Simulation summary

At the GGA-PBEsol level, Zr3Al3C5 [P6_3/mmc, #194] (biaxially strained by -2.4% in the (11-20) plane) shows a unit cell dimension a of 3.287 Å, a cell parameter along the c axis of 26.81 Å, a crystal density of 5.392 g/cc, a mean NN distance of 2.101 Å, a minimum first-shell coordination distance d_min of C of 1.913 Å and a longest center-to-vertex distance in the C coordination polyhedron of 2.351 Å. In the lab, unstrained Zr3Al3C5 (P63/mmc) shows a = 3.347, c = 27.642 Å (powder, X-ray diffraction) and a density of 5.02 g/cm³ (ceramic).
At the GGA-PBEsol level, Ga2PSb [P3m1] shows a B0 of 62 GPa.
At the AM05 level, Sr2HfZrO6 [P4/mmm, #123] (remark: doubtful) shows a hole eff. mass (directional harmonic avg.) of 1.234 m0.
According to GGA-PBEsol, PbHgS2 [P-4m2] (remark: without LO-TO splitting) has a highest-frequency Γ mode without LO–TO splitting of 252 cm-1.
According to r²SCAN, sarcopside-type Ni3P2O8 (at 9 GPa) has a maximum site-projected spin moment of 1.649 Bohr magnetons.
At the AM05 level, AgAuCuBi [P3m1, #156] (in the unit cell of AgAuCuSn) shows a D(E) averaged from about 0.2 eV below to about 0.2 eV above EF of 0.316 states/eV per atom.
According to rev-vdW-DF2, HfTiSe2Te2 [P3m1, #156] (biaxially strained by -1.5% in the (0001) plane) has a D(E) averaged from about 0.2 eV below to about 0.2 eV above EF of 0.314 states/eV per atom, a strain energy of 3.930 meV per atom and an average in-plane normal stress (+ tensile, − compressive) of -1.631 GPa.
At the GGA-PBE level, CrTaC2 [P4/mmm, #123] shows a crystal density of 10.33 g/cc, a mean NN distance of 2.166 Å, a unit cell dimension a of 3.088 Å, a cell parameter along the c axis of 4.332 Å and an average Cr-site bond length (6 nearest neighbors) of 2.178 Å.
According to GGA-PBEsol, Ag [Fm-3m, #225] (uniaxially strained by -3% along [110]) has a computed energy gap of 0.0 eV. As measured, unstrained Ag (Fm-3m) has a band gap of 0 eV (a metal, no gap).
At the GGA-PBEsol level, wurtzite CdSe [P6_3mc, #186] (uniaxially strained by +1% along [0001]) (remark: without LO-TO splitting) shows a highest-frequency Γ mode without LO–TO splitting of 183 cm-1.
According to GGA-PBEsol, Si2GeSn [P-4m2] (-1% biaxial strain in the (001) plane) has an ε⊥ (normal to the (001) plane) of 0.820 %.
At the GGA-PBEsol level, AlYSc2O6 [P4/mmm] shows a D(E) averaged from about 0.2 eV below to about 0.2 eV above EF of 0.787 states/eV per atom.
At the GGA-PBEsol level, Sc3AlIn2N6 [P31m, #157] shows an average volume per atom of 14 A^3/atom.
According to GGA-PBE, fluorite CdF2 has a static εr of 9. As measured, it has a static permittivity of 8 (cubic fluorite, radio-frequency impedance).
According to PET-OMat-S+D3(BJ) (machine-learned potential), BiSbSe2I2 [Pmn2_1, #31] (biaxially strained by -1.5% in the (010) plane) has an average volume per atom of 31 A^3/atom.
According to AM05, Mn3Fe3Sn2 [P-6m2, #187] (biaxially strained by +3% in the (0001) plane) has a computed energy gap of 0.0 eV.
According to LDA, AgZr2 [I4/mmm, #139] has a D(E) averaged from about 0.2 eV below to about 0.2 eV above EF of 0.645 states/eV per atom and a mean Fermi velocity ⟨vF⟩ of 4.052 10⁵ m/s.
At the GGA-PBEsol level, HgBe3S2Se2 [Pmm2, #25] (biaxially strained by -1% in the (010) plane) shows an average volume per atom of 18 A^3/atom.
According to CHGNet 0.3.0 (machine-learned potential), MgCdZn4O6 [P3m1, #156] has a G_Hill of 29.81 GPa, a VRH Young's modulus of 81.74 GPa, a C11 of 145.2 GPa, a C12 of 86.65 GPa, a C13 of 81.08 GPa and a C33 of 164.6 GPa.
At the PET-OMat-S (machine-learned potential) level, 2H-SiC shows a relative total energy (Cm phase taken as zero) of -262.9 meV per atom.
According to r²SCAN, KLaSn2O6 [P4/mmm, #123] (biaxially strained by +2.4% in the (001) plane) has an ε⊥ (normal to the (001) plane) of -1.332 %.
At the GGA-PBE level, InGaAl2Sb4 [P-4m2, #115] (uniaxially strained by -2% along [110]) shows a ⟨ε⊥⟩ of 0.661 %.
According to LDA, hcp Hf has an average volume per atom of 21 A^3/atom. When it is measured, the volume is 22.38 Å³/atom (diffraction).
At the PET-OMAD-S (machine-learned potential) level, cubic ZrN (uniaxially strained by +1.5% along [001]) shows a lowest ω_opt(Γ) (< 0 if imaginary) of 460.8 cm-1.
At the GGA-PBEsol level, Cr4MoCAs4 [P3m1] shows a formation energy of 0.0 eV/atom.
At the SCAN level, BaSrTi2O6 [Pmm2] (+1.6% uniaxial strain along [001]) shows a me* of 0.73 m0.
At the revPBE+D3(BJ) level, AlB3N3As [P3m1, #156] (at 2 GPa) shows a D(E) averaged from about 0.2 eV below to about 0.2 eV above EF of 0.210 states/eV per atom.
At the RPBE level, TaW2Mo3C6 [P3m1, #156] shows a D(E) averaged from about 0.4 eV below to about 0.4 eV above EF of 0.286 states/eV per atom.
According to GGA-PBEsol, MoWO5 [Amm2, #38] has an average volume per atom of 13 A^3/atom.
According to revPBE, TaVN2 [Pmm2, #25] (remark: doubtful) has a D(E) averaged from about 0.2 eV below to about 0.2 eV above EF of 0.092 states/eV per atom.
At the mBJ level, SnCdO2 [P4mm] (on the lattice of SnGeO2) shows a hole eff. mass (directional harmonic avg.) of 1.371 m0.
At the r²SCAN level, SnSi3C2Ge2 [Pm] (+1.6% biaxial strain in the (010) plane) shows an average volume per atom of 17 A^3/atom.